Computed values

Calculations on AlBNP (P-6m2) (+2% uniaxial strain along [11-20]) with PBE+D3(BJ) yield an E_strained − E_unstrained of 6.495 meV per atom and a σ (uniaxial, tension positive) of 7.350 GPa.
Calculations on trigonal GePtS2Se2 (P3m1, No. 156) with r²SCAN yield a density of electronic states g(E) within roughly 0.4 eV on either side of the Fermi level of 0.135 states/eV per atom.
Calculations on orthorhombic SiGe7 (Amm2, No. 38) with LDA yield a calculated bandgap energy of 0.00 eV.
Calculations on tetragonal HfSiGe2 (P-4m2, No. 115) with r²SCAN yield a single-crystal elastic constant C44 of -15.59 GPa.
With r²SCAN, we obtain for wurtzite GaN (P63mc) (remark: without LO-TO splitting) an ω_max(Γ) of 696 cm-1. In the lab, it shows a highest zone-centre phonon of 692 cm⁻¹ (300 K, inelastic x-ray scattering).
With PBE0@PBE, we obtain for tetragonal W3SO12 (P4mm, No. 99) (at 4 gigapascals) a calculated bandgap energy of 3.07 eV.
Calculations on trigonal tungsten tin telluride WSnTe4 (P3m1, No. 156) with LDA yield a density of electronic states g(E) within roughly 0.2 eV on either side of the Fermi level of 0.581 states/eV per atom.
With SevenNet-0 (machine-learned potential), we obtain for monoclinic Sn2Sb2Se5 (Cm, No. 8) (-2% axial strain in the [100] direction) a cell volume per atom of 29.4 A^3/atom.